First-principles data

compound, space group, system, functional, remark, result, measured
Ge₂IrNi(100), #31, 5.4 Å film, DFT (PBE), -, surface energy σ 1.5 J/m^2, -
Al₂Mg, -, "thin (0001)-oriented layer, about 7 Å thick ({111} on the underlying cubic axes)", DFT (PBEsol), -, a 2.960 Å; nearest-neighbor distance averaged over all atoms 2.960 Å; thickness between the outermost atoms 4.938 Å, -
ordered InP₀.₅As₀.₅, #160, -, DFT (PBEsol), -, volume 27 Å^3/atom, -
LuO₃Y, #12, -, DFT (PBEsol), -, "orientationally averaged electronic relative permittivity εr,∞ 4.564; direction-averaged n(0) 2.136", -
AlGaO₆Sc₂, #146, -, rSCAN, -, volume 10 Å^3/atom, -
Al₂As₃B₂Sb, #8, -, SevenNet-l3i5 (machine-learned potential), -, Hill-averaged shear modulus GH 32.80 GPa; Hill-averaged Young's modulus 83.43 GPa; Poisson's ratio from the Hill-averaged bulk and shear moduli 0.272; HV (empirical estimate) 4.953 GPa; aggregate compressional wave velocity VP 4.824 km/s; transverse acoustic velocity vT in polycrystalline form 2.701 km/s, -
GeSi₃Sn₂(112̄0), #156, "4.1 Å film, hydrogen-capped", WC, -, electron affinity (EA) 3.0 eV, -
As₂Na₂Pd, #63, -, DFT (PBEsol), -, volume 22 Å^3/atom, -
ZnGeN₂ (zinc germanium dinitride), #160, "(112̄0) surface plane, 4.8 Å film", DFT (PBE), -, calculated VBM–CBM gap 0.6 eV, bulk ZnGeN2 (Pna21): band gap = 3.2 eV
HfZrMo2Si2, Pmc21, "neutral O interstitial, 24-atom cell, from the pure elements", r2SCAN meta-GGA, -, ΔEf -2.7 eV, -
ordered AlSb₀.₄As₀.₆, #8, -, r2SCAN meta-GGA, doubtful: it includes the strain energy of another functional's geometry, ΔEf -0.5 eV atom⁻¹, -
Al₂As₅Ga₅P₂, #8, -, DFT (PBE), -, a 6.950 Å; cell parameter along the b axis 4.012 Å; cell length c 23.05 Å, -
AlGaIn₂N₄, #121, "neutral V_Ga, 32-atom cell", DFT (PBEsol), -, total spin moment per cell 0.998 μ_B; highest spin moment of any atom 0.170 μ_B, -
GeSb₂Te₄ (GST-124), #166, "Ga_Ge, 1 in 4", DFT (PBE), -, density of electronic states g(E) within roughly 0.4 eV on either side of the Fermi level 0.463 states/eV per atom, -
Mg₂O₃Zn, #71, -, HSE06 hybrid DFT, -, calculated widest DOS gap near the Fermi level EF 4.446 eV; calculated ε(lowest unoccupied) − ε(highest occupied) 4.446 eV, -
wurtzite MgS, P63mc, -, DFT (PBEsol), -, volume 23 Å^3/atom, MgS (Fm-3m): volume = 17.61 Å³/atom (diffraction)
rutile-type ruthenium oxide(001), -, 9.4 Å film, DFT (PBE), -, surface energy σ 1.6 J/m^2, -
HfMoN2, P-6m2, "(11-20) surface, 8.8 Å film", DFT (PBE), -, work function φ 4.1 eV, -
Mg2Ti3SnO10, Cm, -, r2SCAN meta-GGA, -, calculated VBM–CBM gap 3.4 eV, -
Ge₂Sb₂Te₅ (GST-225), #8, -, DFT (PBEsol), -, shortest interatomic distance 2.740 Å, -
Al₅CuW₂, #123, "neutral Hᵢ, 32-atom cell", DFT (PBE), -, density of electronic states g(E) within roughly 0.4 eV on either side of the Fermi level 0.190 states/eV per atom, -
YPaO4, I41/amd, "(110) surface, 5.7 Å film", r2SCAN0, -, calculated Eg^dir 5.330 eV, -
Mo₃ReS₈, #25, "neutral V_S (site 4 of 4), 24-atom cell", optB88-vdW, -, density of electronic states g(E) within roughly 0.4 eV on either side of the Fermi level 0.238 states/eV per atom, -
GeSi5, P3m1, "(11-20) surface, 3.9 Å film, hydrogen-capped", r2SCAN+rVV10, -, valence band maximum below the vacuum level 5.2 eV, -
ordered SnS₁.₅Se₀.₅, #8, "two-dimensional (2D) nanosheet, 1 layer", PBEsol+D3(BJ), doubtful, electron affinity (EA) 5.2 eV, -
Hf2ZrS6, P-3m1, "As substituting for S (site 2 of 3), 1 in 24", r2SCANh, doubtful, total spin moment per cell 0.000 μ_B; highest spin moment of any atom 0.000 μ_B, -
BiSSbTe₂, #160, "two-dimensional (2D) nanosheet, 2 layers", HSE06 hybrid DFT, -, calculated Eg^dir 0.810 eV, -
ScInAl2O6, R3, "neutral In-on-Al antisite (site 2 of 2), 40-atom cell, from the pure elements", LAK, doubtful: it includes the strain energy of another functional's geometry, ΔEf 4.7 eV, -
BaHfO₆SrTi, #8, -, PW91, -, volume 14 Å^3/atom, -
C₆Ti₅V(010), #12, 9.0 Å film, DFT (PBEsol), -, density of electronic states g(E) within roughly 0.2 eV on either side of the Fermi level 0.429 states/eV per atom, -
ordered Ga₀.₂₅In₀.₇₅N, #215, -, DFT (PBE), -, a 4.925 Å, -
Al₃As₂Sb, #156, "neutral V_Sb (site 2 of 2), 36-atom cell", DFT (PBE), -, mean outward relaxation of the nearest neighbours around the defect -0.235 Å; maximum atomic displacement in the host lattice 0.630 Å, -